compound & space group & case & experiment & method & remark & result \\
\hline
WMoIrPt & No. 25 & - & - & RPBE & - & calculated energy band gap 0.0 eV \\
PdCdSi & No. 69 & at 3 GPa & - & PBEsol & - & a-axis length 5.427 Å; cell length b 7.855 Å; c-axis lattice parameter 9.166 Å; crystal density 8.394 g/cm3; average distance from each atom to its closest neighbor 2.620 Å; smallest first-neighbour distance of palladium 2.578 Å \\
SnSi$_{2}$O$_{6}$ & No. 5 & ε_[100] = -0.5%, uniaxial & - & LDA & - & calculated minimum direct band gap 3.235 eV \\
Ba$_{2}$TaOsO$_{6}$ & No. 123 & - & - & PBEsol & - & crystal density 9.333 g/cm3; average distance from each atom to its closest neighbor 2.154 Å; a-axis length 4.055 Å; c-axis lattice parameter 8.026 Å; ⟨d$_{NN}$⟩ (Os site, 6-fold coordination) 2.035 Å \\
CdHgSTe & No. 25 & - & - & PET-MAD-S 1.6 (machine-learned potential) & without LO-TO splitting & highest-frequency Γ mode without LO–TO splitting 234 cm⁻¹ \\
TaTe$_{2}$ & No. 194 & - & - & PBE+D3(BJ) & - & electronic DOS in a window of about ±0.2 eV centered on the Fermi energy 0.936 states/eV per atom; energy relative to the C2/m phase 49.51 meV per atom \\
InAgAu2Sn2 & Immm & - & - & LDA & - & calculated energy band gap 0.0 eV \\
ZB InP & - & -2% isotropic strain within the (001) plane & unstrained InP (F-43m): band gap 1.34 eV (298 K) & SCAN & - & calculated minimum direct band gap 1.023 eV \\
GaHF$_{2}$ & No. 123 & - & - & SevenNet-0 (machine-learned potential) & - & cell volume per atom 13 A^3/atom \\
Na2CO3 & C2/m & -1% biaxial strain in the (010) plane & - & r2SCAN & - & maximum first-shell Na–neighbour separation r$_{max}$ 3.190 Å; ε$_{⊥}$ (normal to the (010) plane) 0.547 % \\
Ba4ZrTiSn2O12 & I4/mmm & +1% biaxial strain in the (100) plane & - & PBEsol & doubtful & harmonic average of the effective mass of holes over crystal directions 1.255 m_e \\
t-HfO$_{2}$ & - & - & HfO2 (PbCl2 type, Pnma): bulk modulus 340 GPa & PET-OMAD-S+D3(BJ) (machine-learned potential) & - & B$_{0}$ 197 GPa \\
Pb$_{3}$F$_{5}$Br & No. 36 & at 4.5 GPa & - & SCAN & doubtful & electron effective mass 0.93 m_e \\
KFeCl$_{3}$ & No. 62 & - & - & PBEsol & - & calculated energy band gap 0.0 eV \\
rutile TiO2 & P42/mnm & +1.8% shear strain between [110] and [001] & - & PET-OMAD-S+D3(BJ) (machine-learned potential) & - & strain energy E$_{s}$ 1.229 meV per atom; shear stress σ$_{s}$ 2.133 GPa \\
ordered Si$_{2.5}$Ge$_{0.5}$N$_{4}$ & No. 9 & - & - & GFN1-xTB (tight binding) & - & cell volume per atom 12 A^3/atom \\
ordered Sn$_{0.5}$Ge$_{0.5}$S & - & 2D sheet & - & LDA & - & calculated minimum direct band gap 1.422 eV \\
TaNb$_{3}$As$_{2}$P$_{2}$ & No. 8 & ε_[010] = -1.6%, uniaxial & - & PBE & - & cell volume per atom 17 A^3/atom \\
Ba3GeSe4 & P4/mmm & - & - & PBEsol & - & cell volume per atom 33 A^3/atom \\
half-Heusler ScAuSn & F-43m & +3% uniaxial strain along [001], other dimensions held & - & RPBE & - & minimum optical phonon frequency ω$_{min}$ at the Γ point (imaginary modes negative) 131.4 cm⁻¹ \\
Ni2GeSi & P21/m & - & - & PBE & doubtful: it includes the strain energy of another functional's geometry & ΔE$_{f}$ -0.4 eV per atom \\
Ag$_{3}$Cu$_{3}$Sn$_{2}$ & No. 6 & +2% isotropic strain within the (001) plane & - & PBE & - & cell volume per atom 17 A^3/atom \\
PTaF8 & Cmmm & at 1.5 GPa & - & PBE+D3(BJ) & - & calculated energy band gap 2.4 eV \\
YNbO4 & Cmmm & at 1.5 GPa & YNbO4 (monoclinic fergusonite, C2/c) at ambient pressure: band gap 4.55 eV (powder, UV-vis diffuse reflectance) & HSE06@PBE & - & calculated minimum direct band gap 4.496 eV \\